Computed values

PBEsol predicts that AgPt [No. 187] (+0.75% uniaxial strain parallel to [0001]) has a volume of 15.7 Å³/atom. PBE+D4+SOC gives cubic AlLaO₃ [No. 221] (at 3 GPa) a volume of 10.7 Å³/atom. When AlLaO3 (Pm-3m) at ambient pressure is measured, the volume is 11.08 Å³/atom (diffraction). MACE-MPA-0 (machine-learned potential) gives BiIn [No. 71] (+0.5% uniaxial strain parallel to [100]) a volume of 30.7 Å³/atom. In experiments on unstrained BiIn (P4/nmm), the volume is 29.88 Å³/atom (diffraction). BLYP predicts that RhTa₂ [No. 140] has a volume of 17.8 Å³/atom. PBE predicts that Ru4Ge3Sn [R3] has a volume of 15.4 Å³/atom. PET-OMAD-S (machine-learned potential) predicts that O₈Si₃Zr [No. 65] has a volume of 9.0 Å³/atom. r2SCAN predicts that L12 NbRu₃ has a volume of 14.5 Å³/atom. MACE-MPA-0 (machine-learned potential) predicts that Sr2HfNbO6 [Pmmm] has a volume of 13.9 Å³/atom. PBEsol gives CdMgTe₂ [No. 115] a volume of 33.8 Å³/atom. PET-MAD-S 1.6 (machine-learned potential) gives FeS₄Sb₂ [No. 62] (at 6 GPa) a volume of 18.4 Å³/atom. In experiments on FeS4Sb2 (Pnma) at ambient pressure, the volume is 21.77 Å³/atom (diffraction). PBEsol predicts that bcc Co has a volume of 10.5 Å³/atom. As measured, Co (Fm-3m) has a volume of 11.13 Å³/atom (diffraction). WC gives Ba₂I₂O [No. 65] (+2% uniaxial strain parallel to [010]) a volume of 34.0 Å³/atom. rigid-ion Morse (force field) predicts that MgO₅Zr₂ [No. 63] (under biaxial strain of +0.75% in the (001) plane) has a volume of 14.0 Å³/atom. PBEsol predicts that hunchunite (Au₂Pb) has a volume of 20.9 Å³/atom. Measurements on it find a volume of 20.75 Å³/atom (diffraction). PBE gives CsPbF3 [I4/mcm] a volume of 23.1 Å³/atom. Measurements on CsPbF3 (Pm-3m) find a volume of 22.12 Å³/atom (diffraction). PBE predicts that AlCd₃GaO₈Sn [No. 8] (under biaxial strain of -1% in the (010) plane) has a volume of 12.9 Å³/atom. PBEsol predicts that CdMg₂O₄Zn [No. 115] has a volume of 12.8 Å³/atom. PBE gives Ho2Ni3Ge5 [Ibam] a volume of 16.5 Å³/atom. r2SCAN predicts that K3Sb [P63/mmc] (at 1.5 GPa) has a volume of 39.2 Å³/atom. When K3Sb (P63/mmc) at ambient pressure is measured, the volume is 42.02 Å³/atom (diffraction). r2SCAN gives HfN₂W [No. 187] a volume of 11.0 Å³/atom. PBE+U gives Eu6Ru12PdZn4 [Im-3m] a volume of 18.8 Å³/atom. r2SCAN+rVV10 gives Mo2N [R-3m] a volume of 11.9 Å³/atom. Measurements on Mo2N (I41/amd) find a volume of 11.76 Å³/atom (diffraction). PBE gives cubic BP (under biaxial strain of +2.25% in the (001) plane) a volume of 12.2 Å³/atom. As measured, unstrained BP (F-43m) has a volume of 11.77 Å³/atom (diffraction). PBEsol gives In₄Mo [No. 71] a volume of 23.3 Å³/atom.